cubic TaMoNiAl (F4̄3m) / HSE06 (remark: doubtful: it includes the strain energy of another functional's geometry) / formation energy -0.19 eV per atom
LiAgMoO4 (I-4) / PBEsol / formation energy -1.68 eV per atom
monoclinic PbSn₂Se₃ (P2₁/m) / PBEsol / formation energy -0.41 eV per atom
trigonal Ru₄CuNi (P3m1) / r2SCAN+rVV10 / formation energy 0.17 eV per atom
trigonal In₂NP (P3m1), P3m1 order with 12% unlike pairs / r2SCAN / formation energy -0.08 eV per atom
trigonal Mo₃CoNi₂Si₃ (P3m1) / RPA@r2SCAN / formation energy 0.14 eV per atom
orthorhombic B₃N (Cmmm) / rev-vdW-DF2 / formation energy 0.53 eV per atom
trigonal Cd₃Zn₃SSe₅ (P3m1) / PET-OMat-S+D3(BJ) (machine-learned potential) / formation energy -0.59 eV per atom
Pb3SiC (Ima2) / vdW-DF3-opt1 (remark: doubtful: it includes the strain energy of another functional's geometry) / formation energy 0.52 eV per atom
COTe (R3m) / WC (remark: doubtful: it includes the strain energy of another functional's geometry) / formation energy -0.03 eV per atom
tetragonal Ta₅Se₄ (I4/m) / TM (remark: doubtful: it includes the strain energy of another functional's geometry) / formation energy -0.55 eV per atom
HfTa4C4P (I4/mmm) / MACE-MPA-0 (machine-learned potential) / formation energy -0.58 eV per atom
tetragonal Pt₂CoNiAl₄ (P4mm) / PET-OMat-S (machine-learned potential) / formation energy -0.78 eV per atom
rhombohedral LiScSeTe (R3m) / PET-OMat-S+D3(BJ) (machine-learned potential) / formation energy -1.11 eV per atom
tetragonal TiTa₂Ge₂ (P4/mbm) / r2SCAN / formation energy -0.47 eV per atom
Sc4C (Cmce) / SevenNet-0 (machine-learned potential) / formation energy -0.38 eV per atom
In3P2As (I-4m2) / MACE-MPA-0 (machine-learned potential) / formation energy -0.24 eV per atom
cubic Cu₃SbS₄ (P4̄3m) / PBEsol / formation energy 0.02 eV per atom; vs lab value: Cu3SbS4 (I-42m): formation enthalpy = -248 kJ/mol (powder, 298 K, EMF)
monoclinic LiTlO (C2/m) / LDA (remark: doubtful: it includes the strain energy of another functional's geometry) / formation energy -1.34 eV per atom
gamma′-Ni₃Al / BEEF-vdW / formation energy -0.43 eV per atom; vs lab value: formation enthalpy = -153.1 kJ/mol, or -0.3967 eV/atom (cubic, 298 K)
La4PdO8 (Cmmm) / r2SCAN / formation energy -2.97 eV per atom
tetragonal Mn₂FeZnC (P4/mmm) / PBEsol / formation energy -0.05 eV per atom
tetragonal Li₃MgMo₂Pd₁₈ (I4mm) / r2SCAN+rVV10 (remark: doubtful: it includes the strain energy of another functional's geometry) / formation energy -0.21 eV per atom
cubic GeSiO₃ (Pm3̄m) / HSE06 / formation energy -1.73 eV per atom
rhombohedral BaGa₂Al₂O₇ (R32) / r2SCAN / formation energy -2.54 eV per atom
tetragonal AlW₄Mo₅ (P4/mmm) / HSE06 (remark: doubtful: it includes the strain energy of another functional's geometry) / formation energy 0.00 eV per atom
orthorhombic SrGaF₅ (Immm) / PBEsol / formation energy -3.18 eV per atom
monoclinic Hf₂Al₂C₃ (C2/m) / r2SCAN / formation energy -0.54 eV per atom
BaSr3Ce2O6 (C2) / r2SCAN (remark: doubtful: it includes the strain energy of another functional's geometry) / formation energy -2.95 eV per atom
cubic Au₂Si (Fm3̄m) / BLYP / formation energy 0.15 eV per atom
tetragonal CaZrO₃ (I4/mcm) / r2SCAN / formation energy -3.58 eV per atom; vs lab value: CaZrO3 (Pnma): formation enthalpy = -1765.2 kJ/mol, or -3.6591 eV/atom (298 K)
trigonal Mn₂GeBr₆ (P3̄1c) / r2SCAN (remark: doubtful: it includes the strain energy of another functional's geometry) / formation energy -1.13 eV per atom